Experiment gives unstrained Si3N4 (α, P31c) a = 7.753, c = 5.618 Å (X-ray diffraction) and a density of 3.2 g/cm³ (ceramic, hot pressed). PBE predicts that alpha-Si3N4 (-1.5% biaxial strain in the (0001) plane) has a lattice constant a of 7.692 Å, a lattice constant c of 5.709 Å, a density of 3.185 g/cm³, a mean distance to the nearest neighbour of 1.729 Å, a shortest distance from Si to its first shell of neighbours of 1.723 Å and a longest distance from Si to its first shell of neighbours of 1.754 Å.
PBE+U gives tetragonal Gd2Pd2Sn in P4/mbm, No. 127 a lattice constant a of 7.817 Å and a lattice constant c of 3.755 Å.
r2SCAN predicts that monoclinic Mg6CdZnO8 in P2/m, No. 10 (+1.5% biaxial strain in the (010) plane) has a lattice constant a of 5.318 Å, a lattice constant b of 2.995 Å, a lattice constant c of 10.24 Å, a density of 4.666 g/cm³, a mean distance to the nearest neighbour of 2.118 Å and a shortest distance from Cd to its first shell of neighbours of 2.293 Å.
When Ag (Fm-3m) is measured, the density is 10.5 g/cm³ (pure). PBEsol gives rhombohedral Ag in R-3m, No. 166 a lattice constant a of 2.870 Å, a lattice constant c of 21.03 Å, a density of 10.75 g/cm³ and a mean distance to the nearest neighbour of 2.863 Å.
PBE gives a sheet of Mg2SiSe6S a lattice constant a of 6.757 Å, a mean distance to the nearest neighbour of 2.410 Å, a height between the outermost atoms of 3.593 Å, a shortest distance from Si to its first shell of neighbours of 2.187 Å and a longest distance from Si to its first shell of neighbours of 2.294 Å.
In the lab, LaMnO3 (Pnma) shows a = 5.748, b = 7.692, c = 5.535 Å (diffraction, on the paper's own axes). In the lab, unstrained LaMnO3 (Pnma) shows a density of 6.57 g/cm³. r2SCAN gives LaMnO3 in Pnma (-1.6% biaxial strain in the (001) plane) a lattice constant a of 5.449 Å, a lattice constant b of 7.714 Å, a lattice constant c of 5.621 Å, a density of 6.799 g/cm³, a mean distance to the nearest neighbour of 2.066 Å and a shortest distance from La to its first shell of neighbours of 2.415 Å.
PBEsol gives HfZr2TiO8 in P-4m2 (at 8 GPa) a lattice constant a of 3.494 Å, a lattice constant c of 10.10 Å, a density of 7.231 g/cm³, a mean distance to the nearest neighbour of 2.021 Å, a shortest distance from Hf to its first shell of neighbours of 2.040 Å and a longest distance from Hf to its first shell of neighbours of 2.040 Å.
Measurements on NaVO2 (C2/m) find a = 5.176, b = 3.008, c = 5.634 Å (powder, 91.5 K, diffraction, on the paper's own axes). PBEsol gives monoclinic NaVO2 in C2/m, No. 12 (+1.6% biaxial strain in the (100) plane) a lattice constant a of 5.032 Å, a lattice constant b of 2.951 Å, a lattice constant c of 5.789 Å, a density of 4.312 g/cm³, a mean distance to the nearest neighbour of 2.099 Å and a shortest distance from Na to its first shell of neighbours of 2.337 Å.
Measurements on unstrained Mg2Ni (P6222) find a = 5.216, c = 13.2 Å. Measurements on unstrained Mg2Ni (hexagonal, P6222) find a density of 3.43 g/cm³ (calculated from unit cell). PBEsol gives hexagonal Mg2Ni in P6222 (-1% biaxial strain in the (11-20) plane) a lattice constant a of 5.111 Å, a lattice constant c of 12.94 Å, a density of 3.622 g/cm³, a mean distance to the nearest neighbour of 2.604 Å, a shortest distance from Ni to its first shell of neighbours of 2.555 Å and a longest distance from Ni to its first shell of neighbours of 2.671 Å.
As measured, unstrained Mn2Sn (P63/mmc) has a = 4.38, c = 5.5 Å (diffraction). PBE gives Ni2In-type Mn2Sn (+0.5% uniaxial strain along [1-100]) a lattice constant a of 4.509 Å, a lattice constant c of 5.470 Å, a density of 7.913 g/cm³, a mean distance to the nearest neighbour of 2.643 Å, a shortest distance from Mn to its first shell of neighbours of 2.597 Å and a longest distance from Mn to its first shell of neighbours of 2.954 Å.
PBEsol predicts that rhombohedral Li2TaNbO6 in R3, No. 146 has a lattice constant a of 5.138 Å, a lattice constant c of 13.79 Å, a density of 6.062 g/cm³, a mean distance to the nearest neighbour of 1.932 Å, a shortest distance from Li to its first shell of neighbours of 2.035 Å and a longest distance from Li to its first shell of neighbours of 2.277 Å.
When SrSi2 (P4132) is measured, a = 6.534 Å (polycrystal, powder X-ray diffraction) and the density is 3.35 g/cm³ (cubic). r2SCAN gives cubic SrSi2 a lattice constant a of 6.544 Å, a density of 3.408 g/cm³ and a mean distance to the nearest neighbour of 2.684 Å.
Measurements on unstrained CsLuS2 (P63/mmc) find a = 3.98 Å. PBEsol predicts that hexagonal CsLuS2 in P63/mmc, No. 194 (-3% biaxial strain in the (0001) plane) has a lattice constant a of 3.834 Å, a lattice constant c of 16.04 Å, a density of 6.048 g/cm³, a mean distance to the nearest neighbour of 2.837 Å, a shortest distance from Cs to its first shell of neighbours of 3.363 Å and a longest distance from Cs to its first shell of neighbours of 3.363 Å.
Measurements on VO2 (P42/mnm) find a = 4.54 Å (rutile, X-ray diffraction) and a density of 4.65 g/cm³ (C4 (rutile type)). PBEsol gives rutile VO2 a lattice constant a of 4.540 Å, a lattice constant c of 2.807 Å, a density of 4.762 g/cm³, a mean distance to the nearest neighbour of 1.907 Å, a shortest distance from V to its first shell of neighbours of 1.907 Å and a longest distance from V to its first shell of neighbours of 1.919 Å.
PBE gives tetragonal SnSi2 in I-4m2, No. 119 a lattice constant a of 4.141 Å, a lattice constant c of 17.64 Å, a density of 3.841 g/cm³, a mean distance to the nearest neighbour of 2.512 Å and a shortest distance from Sn to another atom of 2.590 Å.
PBEsol gives TaNb3O8 in Cmmm (+0.5% uniaxial strain along [001]) a lattice constant a of 6.947 Å, a lattice constant b of 6.956 Å, a lattice constant c of 5.802 Å, a density of 6.961 g/cm³ and a mean transverse strain of -0.164 %.
When unstrained HfSe2 (CdI2 type, P-3m1) is measured, a = 3.748 Å. When unstrained HfSe2 (P-3m1) is measured, the density is 7.46 g/cm³. PBE+D3(BJ) predicts that 1T-HfSe2 in P-3m1 (+3% biaxial strain in the (0001) plane) has a lattice constant a of 3.827 Å, a lattice constant c of 5.989 Å, a density of 7.354 g/cm³, a mean distance to the nearest neighbour of 2.692 Å, a shortest distance from Se to its first shell of neighbours of 2.692 Å and a longest distance from Se to its first shell of neighbours of 2.692 Å.
r2SCAN gives monoclinic InAlPAs in Pm, No. 6 a lattice constant a of 7.085 Å, a lattice constant b of 4.085 Å, a lattice constant c of 10.02 Å, a density of 4.253 g/cm³, a mean distance to the nearest neighbour of 2.459 Å and a β of the conventional cell of 90.08 °.
PBEsol predicts that monoclinic SrLa2P2Cl2 in Cc, No. 9 (-1% biaxial strain in the (001) plane) has a lattice constant a of 9.016 Å, a lattice constant b of 12.50 Å, a lattice constant c of 7.502 Å, a density of 4.678 g/cm³, a mean distance to the nearest neighbour of 2.869 Å and a shortest distance from Cl to its first shell of neighbours of 2.902 Å.
PBE predicts that Zr10Al3Sb3 in P-62m (-1.2% biaxial strain in the (0001) plane) has a lattice constant a of 8.286 Å, a lattice constant c of 5.753 Å, a density of 6.594 g/cm³, a mean distance to the nearest neighbour of 2.839 Å, a shortest distance from Sb to its first shell of neighbours of 2.875 Å and a longest distance from Sb to its first shell of neighbours of 3.373 Å.
LDA predicts that rhombohedral SnSi11 in R3, No. 146 (+1.5% biaxial strain in the (0001) plane) has a lattice constant a of 6.787 Å, a lattice constant c of 19.07 Å, a density of 2.801 g/cm³, a mean distance to the nearest neighbour of 2.369 Å, a shortest distance from Sn to its first shell of neighbours of 2.537 Å and a longest distance from Sn to its first shell of neighbours of 2.554 Å.
In experiments on unstrained BN (hexagonal, P63/mmc), the density is 2.25 g/cm³ (theoretical). In experiments on unstrained BN (hexagonal, graphite-type, P63/mmc), a = 2.504, c = 6.6 Å. rev-vdW-DF2 predicts that hexagonal BN (-3% uniaxial strain along [1-100]) has a lattice constant a of 2.460 Å, a lattice constant c of 6.569 Å, a density of 2.350 g/cm³, a mean distance to the nearest neighbour of 1.420 Å, a shortest distance from B to its first shell of neighbours of 1.420 Å and a longest distance from B to its first shell of neighbours of 1.441 Å.
PBEsol predicts that orthorhombic PdAuAg2 in Pmm2, No. 25 has a lattice constant a of 2.833 Å, a lattice constant b of 4.681 Å, a lattice constant c of 4.860 Å, a density of 13.38 g/cm³, a mean distance to the nearest neighbour of 2.799 Å and a shortest distance from Au to its first shell of neighbours of 2.809 Å.
When Na2FeO4 (Cmcm) is measured, a = 5.675, b = 9.349, c = 7.16 Å (powder, diffraction cell quoted from ICSD 50478, on the paper's own axes). PBE gives orthorhombic Na2FeO4 in Cmcm, No. 63 a lattice constant a of 5.903 Å, a lattice constant b of 9.348 Å, a lattice constant c of 7.211 Å, a density of 2.768 g/cm³, a mean distance to the nearest neighbour of 1.859 Å and a shortest distance from Fe to its first shell of neighbours of 1.644 Å.
PBEsol predicts that trigonal Al6P5N in P31m, No. 157 (+2.4% biaxial strain in the (0001) plane) has a lattice constant a of 6.608 Å, a lattice constant c of 6.016 Å, a density of 2.414 g/cm³, a mean distance to the nearest neighbour of 2.194 Å, a shortest distance from N to its first shell of neighbours of 1.938 Å and a longest distance from N to its first shell of neighbours of 1.981 Å.
PBEsol gives trigonal AlBN2 in P3m1, No. 156 (-3% biaxial strain in the (0001) plane) a lattice constant a of 2.766 Å, a lattice constant c of 4.718 Å, a density of 3.497 g/cm³, a mean distance to the nearest neighbour of 1.624 Å, a shortest distance from N to its first shell of neighbours of 1.518 Å and a longest distance from N to its first shell of neighbours of 1.889 Å.
In the lab, Bi2O2Te (I4/mmm) shows a = 3.98, c = 12.7 Å (tetragonal layered). r2SCAN predicts that tetragonal Bi2O2Te in I4/mmm, No. 139 has a lattice constant a of 3.992 Å, a lattice constant c of 12.79 Å, a density of 9.409 g/cm³ and a mean distance to the nearest neighbour of 2.564 Å.
PBEsol predicts that orthorhombic HfTi2VO8 in Pmmm, No. 47 has a lattice constant a of 3.012 Å, a lattice constant b of 6.530 Å, a lattice constant c of 6.544 Å, a density of 5.847 g/cm³, a mean distance to the nearest neighbour of 1.954 Å and a shortest distance from O to its first shell of neighbours of 1.922 Å.
As measured, unstrained CoF2 (P42/mnm) has a density of 4.46 g/cm³ (298 K). As measured, unstrained CoF2 (rutile, P42/mnm) has a = 4.7, c = 3.18 Å. PBEsol predicts that rutile CoF2 (-4.5% biaxial strain in the (001) plane) has a lattice constant a of 4.443 Å, a lattice constant c of 3.309 Å, a density of 4.928 g/cm³, a mean distance to the nearest neighbour of 1.929 Å, a shortest distance from F to its first shell of neighbours of 1.929 Å and a longest distance from F to its first shell of neighbours of 2.051 Å.
PBE predicts that La3FeAl2O9 in P4/mmm (-3% uniaxial strain along [001]) has a lattice constant a of 3.848 Å, a lattice constant c of 11.18 Å, a density of 6.727 g/cm³, a mean distance to the nearest neighbour of 2.045 Å, a shortest distance from O to its first shell of neighbours of 1.839 Å and a longest distance from O to its first shell of neighbours of 1.924 Å.
PBEsol gives trigonal ZrTiMo4N6 in P-3m1, No. 164 (+2.25% biaxial strain in the (0001) plane) a lattice constant a of 2.928 Å, a lattice constant c of 16.80 Å, a density of 8.077 g/cm³, a mean distance to the nearest neighbour of 2.175 Å, a shortest distance from Ti to its first shell of neighbours of 2.142 Å and a longest distance from Ti to its first shell of neighbours of 2.142 Å.
PBE predicts that tetragonal Ta3Ru5B2 in P4/mbm, No. 127 (-3.6% uniaxial strain along [110]) has a lattice constant a of 9.324 Å, a lattice constant c of 3.044 Å, a density of 13.44 g/cm³, a mean distance to the nearest neighbour of 2.326 Å, a shortest distance from B to its first shell of neighbours of 2.175 Å and a longest distance from B to its first shell of neighbours of 2.223 Å.